First-principles data

Crystal; Space group; System; measured; Theory; Remark; Result
rhombohedral ordered In0.5Al1.5O3; #146; V(In)^× defect, relative to the pure elements, supercell of 40 atoms; -; PBE; -; ΔEf 7.27 eV
monoclinic Pt2 S1 Se2 Te1; #6; V(Se)^× defect (site 1 of 2), 24-atom supercell; -; rev-vdW-DF2; -; electronic density of states near the Fermi level (within about 0.4 eV) 0.356 states/eV per atom
trigonal ordered Sn1.5Ge0.5C; #156; (11-20) slab, slab thickness = 7.6 Å; -; PBE; -; surface energy per unit area 0.72 J/m2
hexagonal B1 N1; #187; free-standing 2D crystal, thickness 1 layer; B1 N1 (P-6m2): optical gap 5.83 eV (film, 1 layer, UV-vis absorption); non-SCC DFTB+LJ (tight binding); -; calculated band-gap energy 3.94 eV
AlB3P2As2; R3m; (11-20) surface, 8.5 Å film; -; PBE+D3(BJ); -; ionisation energy 5.01 eV
triclinic Se1 Te11; #1; Se(Te)^× defect (site 1 of 6), supercell size: 36 atoms, chemical potential limit: Te-rich; -; PBEsol; doubtful; ΔEf -0.13 eV
NbW2S6; Cm; sheet, 1 layer; -; rVV10; -; formation energy per atom -0.90 eV/atom
triclinic As2 Ga5 N2 Sb1; #1; -; -; MACE-MPA-0 (machine-learned potential); -; "isotropic aggregate VS 2.269 km s⁻¹; Debye characteristic temperature from elastic data 281.8 K"